DFT results

c-boron nitride, uniaxially strained by +2.4% along [110] by DFT-PBEsol => calculated lowest direct bandgap 8.285 eV [experimental value: BN (hexagonal layered, P63/mmc): smallest direct gap 6.36 eV (film, 300 K, photocurrent excitation spectroscopy)]
Si5Sn in P3m1, No. 156, +2.4% biaxial strain parallel to (0001), zero out-of-plane strain by GFN1-xTB (tight binding) (remark: without LO-TO splitting) => highest optical phonon frequency at Γ 443 cm^-1
Cd2SSe2Zn in I-4m2, No. 119 by DFT-PBE => formation energy from the elements -0.66 eV per atom
tetragonal PbTiO3 in P4mm, +1% biaxial strain in the (001) plane by DFT-PBE => energy relative to the unstrained structure 1.397 meV atom⁻¹, average of the two in-plane principal stresses (tension taken as positive) 1.483 GPa
CdHgTe2 in P3m1, No. 156, uniaxially strained by +0.5% along [11-20] by DFT-PBEsol => mean ε_trans -0.180 %
Ta3VO10 in Pm, at 5 GPa by optB88-vdW+U => direction-averaged hole mass mh (harmonic mean) 2.610 mₑ
BTi2 in Fd-3m, No. 227 by DFT (LDA) => formation energy from the elements -0.25 eV per atom
GaInN2 in P3m1, No. 156 by DFT-r2SCAN => calculated band gap Eg 0.66 eV [experimental value: In0.5Ga0.5N (alloy, wurtzite, P63mc): band gap 1.75 eV (film, 295 K, optical absorption)]
3C-silicon carbide in F-43m, No. 216, (110)-plane biaxial strain: +0.75% by DFT-PBE => lowest zone-centre optic mode frequency (negative when imaginary) 760.0 cm^-1, orientationally averaged electronic relative permittivity εr,∞ 6.995, long-wavelength index of refraction (isotropic average) 2.645 [experimental value: unstrained SiC (3C, F-43m): refractive index 2.6916 (at 498 nm); unstrained SiC (F-43m): electronic permittivity 6.52]
Li3Co4NbO8 in C2/m by PBE+U => volume per atom 9.7 Å³/atom
CdS4Zn3 in P3m1, No. 156, (0001)-plane biaxial strain: +2% by TPSS => electron band mass 0.17 mₑ
CdMg2O4Zn in P4/mmm, No. 123, (110)-plane biaxial strain: +2% by DFT-PBEsol (remark: without LO-TO splitting) => highest optical phonon frequency at Γ 547 cm^-1
NbO8Ti3 in Immm, No. 71, (001)-plane biaxial strain: -1.5% by PET-OMat-S (machine-learned potential) => energy relative to the unstrained structure 8.634 meV atom⁻¹, average of the two in-plane principal stresses (tension taken as positive) -8.670 GPa
Lu2Mn3Sb3O14 in C2/m by PBE+U => volume per atom 12.2 Å³/atom
PbGe in F-43m by MACE-MPA-0 (machine-learned potential) => volume per atom 32.1 Å³/atom
In2AuSb3 in P-3m1 by DFT-PBEsol => volume per atom 26.0 Å³/atom
As2GaIn in P3m1, No. 156 by PET-MAD-S 1.6+D3(BJ) (machine-learned potential) => formation energy from the elements -0.37 eV per atom
MoN2W in Pmm2, No. 25 by MACE-MPA-0 (machine-learned potential) => lowest zone-centre optic mode frequency (negative when imaginary) 152.2 cm^-1
cubic double perovskite BYNO, +1% biaxial strain parallel to (111), zero out-of-plane strain by RPBE => calculated band gap Eg 2.80 eV [experimental value: unstrained Ba2YNbO6 (Fm-3m): band gap 3.8 eV (powder, diffuse reflectance)]
Al2BaO6Zr in Imm2, No. 44 by DFT-PBE => cell length a 5.521 Å, lattice parameter b 7.611 Å, length of lattice vector c 5.372 Å, mass density 5.569 g/cm³, mean NN distance 2.009 Å
GeSi2 in P3m1, No. 156, uniaxially strained by +1% along [0001] by DFT (LDA) => calculated lowest direct bandgap 1.396 eV
Mg3Ni8Pd in P-4m2, No. 115 by SevenNet-l3i5 (machine-learned potential) => formation energy from the elements -0.19 eV per atom
InSn in Pm-3m by DFT-PBE => mass density 6.959 g/cm³, mean NN distance 3.308 Å, cell length a 3.820 Å, shortest Sn nearest-neighbor distance 3.308 Å
C8Si7Sn in P3m1, No. 156, (0001)-plane biaxial strain: +1.6% by DFT-r2SCAN => energy relative to the unstrained structure 9.393 meV atom⁻¹, average of the two in-plane principal stresses (tension taken as positive) 8.395 GPa